Within r2SCAN, FeCo4Zn3 [P4/mmm] (remark: doubtful) is found to have a shear modulus (Hill average) of 59.12 GPa, a Young's modulus (Hill average) of 157.1 GPa, an elastic constant C11 of 190.1 GPa, an elastic constant C12 of 127.4 GPa, an elastic constant C13 of 139.4 GPa and an elastic constant C33 of 186.1 GPa.
tetragonal platinum monosulfide (under biaxial strain of -0.8% in the (110) plane) was studied in HSE06, where its calculated smallest direct gap equals 1.866 eV, its energy relative to the unstrained cell equals 1.202 meV/atom and its mean in-plane stress, positive in tension equals -1.289 GPa. Experiment gives unstrained PtS (P42/mmc) an optical gap of 0.8 eV (298 K).
Within HSE06, Ba2Sr2P2O [I4/mmm] (under biaxial strain of -1% in the (001) plane) (remark: without LO-TO splitting) is found to have a top optical phonon of 357 cm⁻¹.
Within HSE06, Cd5SeTe4 [R3m] is found to have a calculated band gap of 1.24 eV. Experiment gives Cd5SeTe4 (alloy, F-43m) a band gap of 1.43 eV (photoluminescence).
TiNbVBi [I4/mmm] (under biaxial strain of +1% in the (100) plane) was studied in PBEsol, where its density of states within about 0.2 eV of the Fermi level equals 0.749 states/eV per atom, its energy relative to the unstrained cell equals 2.407 meV/atom and its mean in-plane stress, positive in tension equals 2.135 GPa.
Within PET-MAD-S 1.6 (machine-learned potential), lanthanum fluoride selenide [P-6m2] is found to have a volume of 21.4 Å³ per atom.
antiperovskite Lu3AlC was studied in AM05 (remark: without LO-TO splitting), where its top optical phonon equals 371 cm⁻¹.
La4N2S2Se [C2/m] was studied in HSE06, where its energy of formation equals -2.07 eV per atom.